ordered Cs0.2Rb0.8Cl in #71 by PET-OMat-S (machine-learned potential) => cell volume per atom 39.0 A^3/atom
α-Si3N4 by r2SCAN => cell volume per atom 10.4 A^3/atom [observed: volume = 10.49 Å³/atom (diffraction)]
Ruddlesden-Popper Sr2TiO4 in I4/mmm, +0.5% biaxial strain in the (110) plane by PBEsol => cell volume per atom 13.5 A^3/atom [observed: unstrained Sr2TiO4 (I4/mmm): volume = 13.58 Å³/atom (diffraction)]
BaPdSnSi2 in #107 by r2SCAN => cell volume per atom 22.5 A^3/atom
LuAgO2 in P63/mmc by mBEEF => cell volume per atom 15.8 A^3/atom
NiSi in Pmmn by HSE06 => cell volume per atom 11.3 A^3/atom [observed: NiSi (Pnma): volume = 12.15 Å³/atom (diffraction)]
Co3RuGeSi3 in #146 by HSE06 (remark: doubtful) => cell volume per atom 11.8 A^3/atom
Pt2Au in #139 by LDA => cell volume per atom 15.3 A^3/atom
Zr6Ge2Al in #189 by PBEsol => cell volume per atom 20.0 A^3/atom
Sn5Si3 in Cm by revPBE0 => cell volume per atom 29.2 A^3/atom
HfNiP in P-6m2 by r2SCAN => cell volume per atom 14.3 A^3/atom
BaLaTe2 in #166, +2% biaxial strain parallel to (0001) by HSEsol+SOC => cell volume per atom 37.2 A^3/atom
ordered HgS0.6Te0.4 in #119 by r2SCAN => cell volume per atom 29.6 A^3/atom
BaSbO3 in P-1 by r2SCAN => cell volume per atom 15.3 A^3/atom
CdZn5S4Se2 in #156 by r2SCAN => cell volume per atom 21.5 A^3/atom
Heusler MnNi2Al by vdW-DF2 => cell volume per atom 12.8 A^3/atom